{"formula": "Mo3Se8W", "sg": "P-6m2, hexagonal", "case": "+1.5% (0001) biaxial strain", "xc": "LDA", "atomic volume [A^3/atom]": 19.8}
{"formula": "MoTe2", "sg": "P21/m, monoclinic", "case": "-1% [010] uniaxial strain", "xc": "LDA", "density of states within about 0.4 eV of the Fermi energy [states/eV per atom]": 0.358}
{"formula": "AlBN2", "sg": "P3m1, trigonal", "case": "-2.4% (0001) biaxial strain", "xc": "PBEsol", "E_strain [meV atom⁻¹]": 17.57, "mean in-plane stress (negative in compression) [GPa]": -14.83}
{"formula": "Ni4O8SiTi", "sg": "F-43m, cubic", "xc": "r²SCAN", "atomic volume [A^3/atom]": 9.8}
{"formula": "ZrTiSi4", "sg": "F222", "case": "+1.12% shear strain between [010] and [100]", "xc": "r²SCAN", "density of states within about 0.2 eV of the Fermi energy [states/eV per atom]": 0.338}
{"formula": "ScInAl2N4", "sg": "Cmmm", "xc": "SevenNet-l3i5 (machine-learned potential)", "atomic volume [A^3/atom]": 10.6}
{"formula": "ScCd4", "sg": "I4/m", "case": "-2% uniaxial strain along [001]", "xc": "PBE", "remark": "doubtful: it includes the strain energy of another functional's geometry", "E_strain [meV atom⁻¹]": 5.338}
{"formula": "SiSn", "sg": "R-3m", "xc": "GFN1-xTB (tight binding)", "minimum optical phonon frequency ω_min at the Γ point (imaginary modes negative) [1/cm]": 37.33}
{"formula": "GeSi7", "sg": "R3m, rhombohedral", "case": "-1.6% (0001) biaxial strain", "xc": "Tersoff (force field)", "E_strain [meV atom⁻¹]": 6.787, "mean in-plane stress (negative in compression) [GPa]": -3.450}
{"formula": "Pb3MgS4", "sg": "R-3m", "xc": "PET-MAD-S 1.6 (machine-learned potential)", "ΔE_f [eV/atom]": -0.91}
{"formula": "Hg5PbS6", "sg": "Pm, monoclinic", "xc": "HSE03", "computed smallest direct gap [eV]": 1.050}
{"formula": "baddeleyite O2Ti", "xc": "PBE", "unit-cell parameter a [Å]": 4.855, "lattice constant b [Å]": 4.905, "c-axis length [Å]": 5.105, "density [g/cc]": 4.434, "mean nearest-neighbour distance [Å]": 1.907, "cell angle beta (conventional cell) [deg]": 100.3, "expt.": "density 4.72 g/cm³ (akaogiite)"}
{"formula": "WSSe", "case": "sheet, +2% biaxial strain in its plane", "xc": "PBE", "computed bandgap energy [eV]": 1.30}
{"formula": "Br4CdZn", "case": "two-dimensional crystal", "xc": "PBEsol+D3(BJ)", "computed bandgap energy [eV]": 3.65}
{"formula": "KLaO6Sn2", "sg": "P4/mmm, tetragonal", "case": "+1% (001) biaxial strain", "xc": "PBE", "E_strain [meV atom⁻¹]": 2.166, "mean in-plane stress (negative in compression) [GPa]": 2.706}
{"formula": "cubic perovskite NbO3Sr", "xc": "PBE+U", "density of states within about 0.2 eV of the Fermi energy [states/eV per atom]": 0.250}
{"formula": "C49 Si2Ti", "sg": "Cmcm, orthorhombic", "case": "-0.75% (001) biaxial strain", "xc": "PBEsol", "remark": "doubtful: the average over energy may be far from the value at the Fermi level itself, and can even change the other way", "density of states within about 0.2 eV of the Fermi energy [states/eV per atom]": 0.259}
{"formula": "BaNb2O6Pb", "sg": "P4/mmm, tetragonal", "case": "P4/mmm configuration, 33% heteroatomic pairs", "xc": "SevenNet-0 (machine-learned potential)", "total-energy difference E − E(ordered Fm-3m) [meV atom⁻¹]": -0.378}
{"formula": "Ba2CaO6Te", "sg": "Fm-3m, cubic", "case": "external pressure of 6 GPa", "xc": "r2SCAN+SOC", "remark": "doubtful", "harmonic mean of the directional hole effective masses [m_e]": 1.542}
{"formula": "Mo5N8W3", "sg": "C2/m, monoclinic", "case": "-1% [001] uniaxial strain", "xc": "PBEsol", "density of states within about 0.4 eV of the Fermi energy [states/eV per atom]": 0.446, "E_strain [meV atom⁻¹]": 1.512, "uniaxial stress σ (positive in tension) [GPa]": -5.181}
{"formula": "BaO6Pb2Sr", "sg": "Imm2, orthorhombic", "xc": "MACE-MPA-0 (machine-learned potential)", "atomic volume [A^3/atom]": 15.9}
{"formula": "Ga2N5Sc2Y", "sg": "Imm2, orthorhombic", "xc": "AM05", "m_e* [m_e]": 0.28}
{"formula": "gray As", "xc": "WC", "atomic volume [A^3/atom]": 21.0, "expt.": "volume 21.53 Å³/atom (diffraction)"}
{"formula": "InGaN2", "sg": "P3m1", "case": "at 9 GPa", "xc": "PBE0@PBE", "computed smallest direct gap [eV]": 2.236, "expt.": "In0.5Ga0.5N (alloy, wurtzite, P63mc): band gap 1.75 eV (film, 295 K, optical absorption)"}
{"formula": "Pt3NiO4", "sg": "R-3", "xc": "PBE+U", "total magnetic moment per atom [μB per atom]": 0.18}
{"formula": "MnW", "sg": "Cmmm, orthorhombic", "case": "+2.25% shear, axes [100] and [001]", "xc": "vdW-DF-cx", "density of states at the Fermi energy [states/eV per atom]": 0.842, "mean carrier speed at the Fermi energy [10⁵ m/s]": 4.493, "spin polarization near E_F [%]": 40.49, "largest on-site spin moment [μ_B]": 1.413, "E_strain [meV atom⁻¹]": 2.780, "shear stress component [GPa]": 2.917}
{"formula": "AlAs2CuLi2", "sg": "R3m, rhombohedral", "case": "external pressure of 10 GPa", "xc": "PET-OMat-S (machine-learned potential)", "atomic volume [A^3/atom]": 15.1}
{"formula": "Hg3Os4Si3", "sg": "C2/m, monoclinic", "xc": "PET-MAD-S 1.6 (machine-learned potential)", "compression modulus [GPa]": 135}
{"formula": "Pb3S2Se", "sg": "I4/mmm, tetragonal", "case": "-1% (001) biaxial strain", "xc": "HSE06@PBE", "computed smallest direct gap [eV]": 0.431}
{"formula": "HfO8Ti2Zr", "sg": "C222, orthorhombic", "case": "(100)-plane biaxial strain: +2%, cell clamped out of plane", "xc": "GLLB-SC", "remark": "doubtful", "harmonic mean of the directional hole effective masses [m_e]": 3.453}
{"formula": "Hg5SSe2Te2", "sg": "Imm2", "xc": "r²SCAN", "density [g/cc]": 7.703, "mean nearest-neighbour distance [Å]": 2.697, "unit-cell parameter a [Å]": 4.474, "lattice constant b [Å]": 4.474, "c-axis length [Å]": 31.19, "mean bond length between the Hg site and its 4 nearest neighbours [Å]": 2.729}
{"formula": "Co2Ni9Pt", "sg": "P4/mmm, tetragonal", "xc": "PET-OMat-S (machine-learned potential)", "single-crystal elastic constant C44 [GPa]": 126.0}